{"compound": "In3As2Sb", "space_group": "Cmc21", "method": "DFT-r2SCAN", "remark": "without LO-TO splitting", "ω_max(Γ) [1/cm]": 216}
{"compound": "Zr₃Nb₂WN₆", "space_group": "P3m1", "method": "MACE-MPA-0 (machine-learned potential)", "remark": "without LO-TO splitting", "ω_max(Γ) [1/cm]": 600}
{"compound": "chalcopyrite AgGaS₂", "space_group": "I-42d", "system": "+1.5% biaxial strain in the (110) plane", "experiment": "unstrained AgGaS2 (I-42d): highest zone-centre phonon 368 cm⁻¹ (a transverse E mode)", "method": "DFT-r2SCAN", "remark": "without LO-TO splitting", "ω_max(Γ) [1/cm]": 351}
{"compound": "MgZnSi₂Sb₃P", "space_group": "P1", "system": "-1.6% uniaxial strain along [001]", "method": "PET-MAD-S 1.6+D3(BJ) (machine-learned potential)", "remark": "without LO-TO splitting", "ω_max(Γ) [1/cm]": 445}
{"compound": "MgCd2HgTe4", "space_group": "P3m1", "method": "DFT-r2SCAN", "remark": "without LO-TO splitting", "ω_max(Γ) [1/cm]": 256}
{"compound": "Sn5C3Ge2", "space_group": "I-4m2", "method": "PET-OMat-S (machine-learned potential)", "remark": "without LO-TO splitting", "ω_max(Γ) [1/cm]": 502}
{"compound": "LiCa₂AgBr₆", "space_group": "R3", "system": "+4.5% uniaxial strain along [1-100]", "method": "PBEsol+D3", "remark": "without LO-TO splitting", "ω_max(Γ) [1/cm]": 288}
{"compound": "ZrTaV₁₀", "space_group": "C2/m", "method": "MACE-MPA-0 (machine-learned potential)", "remark": "without LO-TO splitting", "ω_max(Γ) [1/cm]": 244}
{"compound": "TiO2(B)", "space_group": "C2/m", "experiment": "TiO2 (C2/m): highest zone-centre phonon 857 cm⁻¹ (nanostructure, Raman spectroscopy)", "method": "PET-OMAD-S (machine-learned potential)", "remark": "without LO-TO splitting", "ω_max(Γ) [1/cm]": 825}
{"compound": "HgZnS₂", "space_group": "P3m1", "method": "PET-OMAD-S (machine-learned potential)", "remark": "without LO-TO splitting", "ω_max(Γ) [1/cm]": 330}
{"compound": "Fe₄AsP", "space_group": "Imma", "method": "PET-OMat-S (machine-learned potential)", "remark": "not the ground state; without LO-TO splitting", "ω_max(Γ) [1/cm]": 416}
{"compound": "NaYBi₂O₆", "space_group": "R3", "system": "on the lattice of NaScBi2O6", "method": "DFT-PBEsol", "remark": "without LO-TO splitting", "ω_max(Γ) [1/cm]": 558}
{"compound": "Tl₂HSBr", "space_group": "P4mm", "method": "DFT-r2SCAN", "remark": "without LO-TO splitting", "ω_max(Γ) [1/cm]": 2647}
{"compound": "Mg₂GeSiN₄", "space_group": "I-4", "method": "DFT-r2SCAN", "remark": "without LO-TO splitting", "ω_max(Γ) [1/cm]": 827}
{"compound": "Ga₂Al₂N₃P", "space_group": "P3m1", "system": "+1.6% biaxial strain in the (0001) plane", "method": "DFT-HSE06", "remark": "without LO-TO splitting", "ω_max(Γ) [1/cm]": 753}
{"compound": "Rb₂GeF₄Br₂", "space_group": "I4/mmm", "system": "+1.5% biaxial strain in the (100) plane", "method": "DFT-PBEsol", "remark": "without LO-TO splitting", "ω_max(Γ) [1/cm]": 552}
{"compound": "B2 CoAl", "space_group": "Pm-3m", "method": "EAM (force field)", "remark": "without LO-TO splitting", "ω_max(Γ) [1/cm]": 293}
{"compound": "ilmenite NiTiO3", "space_group": "R-3", "system": "+1.5% uniaxial strain along [1-100]", "experiment": "unstrained NiTiO3 (R-3): highest zone-centre phonon 705 cm⁻¹ (powder, Raman spectroscopy)", "method": "PET-OMat-S (machine-learned potential)", "remark": "not the ground state; without LO-TO splitting", "ω_max(Γ) [1/cm]": 678}
{"compound": "3R-WS₂", "system": "+2.4% shear strain between [11-20] and [1-100]", "experiment": "WS2 (P63/mmc): highest zone-centre phonon 438 cm⁻¹ (at 300 K, by infrared reflectance, on a pressed pellet)", "method": "DFT (LDA)", "remark": "without LO-TO splitting", "ω_max(Γ) [1/cm]": 436}
{"compound": "Ta₄Re", "space_group": "R-3m", "method": "DFT-PBEsol", "remark": "without LO-TO splitting", "ω_max(Γ) [1/cm]": 192}
{"compound": "MgCd₂ZnSO₃", "space_group": "Pm", "system": "+1.6% uniaxial strain along [010]", "method": "DFT-PBEsol", "remark": "without LO-TO splitting", "ω_max(Γ) [1/cm]": 515}
{"compound": "Cu₂Al₂S₃Te", "space_group": "C2", "system": "+0.75% biaxial strain in the (100) plane", "method": "DFT-r2SCAN", "remark": "without LO-TO splitting", "ω_max(Γ) [1/cm]": 423}
{"compound": "PbSn₄Te₅", "space_group": "R-3m", "method": "PET-OMat-S (machine-learned potential)", "remark": "without LO-TO splitting", "ω_max(Γ) [1/cm]": 137}
{"compound": "Au₂NiSn", "space_group": "P4/mmm", "method": "MACE-MPA-0 (machine-learned potential)", "remark": "without LO-TO splitting", "ω_max(Γ) [1/cm]": 140}